r²SCAN+rVV10 predicts that YMnTe3 (space group Pnma) has a net moment of 0.80 μB/atom. r²SCAN gives La6NbNi (space group P63/mmc) a net moment of 0.00 μB/atom. r²SCAN gives Sr2Mn2AsP2H (space group Cmcm) a net moment of 0.00 μB/atom. r²SCAN predicts that CrPt3Si2 (space group P-62m) has a net moment of 0.00 μB/atom. r²SCAN+rVV10 gives CoIr2S5 (space group Pmn21) a net moment of 0.03 μB/atom. r²SCAN predicts that YTaN (space group P4/nmm) has a net moment of 0.00 μB/atom. r²SCAN gives CoS2 (space group Pa-3) a net moment of 0.33 μB/atom. In experiments on it, the saturation moment per atom is 0.283 μB (pyrite). r²SCAN gives DyZr3N2 (space group P21/c) (remark: 4f moments left out) a net moment of 0.00 μB/atom. r²SCAN+U gives CuFeO2 (space group Amm2) a net moment of 0.00 μB/atom. Experiment gives CuFeO2 (delafossite, rhombohedral, R-3m) a saturation moment per atom of 1.25 μB (powder, in a saturating field, 8 K, pulsed-field magnetization). r²SCAN+rVV10 gives Sn3Se5 (space group Pnma) a net moment of 0.00 μB/atom. r²SCAN predicts that Cu3IrO5 (space group P63/mmc) (remark: the magnetic order is undecided) has a net moment of 0.14 μB/atom. r²SCAN predicts that AgAlTi2O6 (space group Pnma) has a net moment of 0.00 μB/atom. r²SCAN gives CaZnHf2N4 (space group P-3m1) a net moment of 0.00 μB/atom. GGA-PBEsol predicts that SrC2 (space group P2) has a net moment of 0.00 μB/atom. r²SCAN+rVV10 predicts that AlZr2Se6 (space group P1) has a net moment of 0.00 μB/atom. r²SCAN+U+rVV10 gives CoSnNbO6 (space group P-31m) a net moment of 0.00 μB/atom.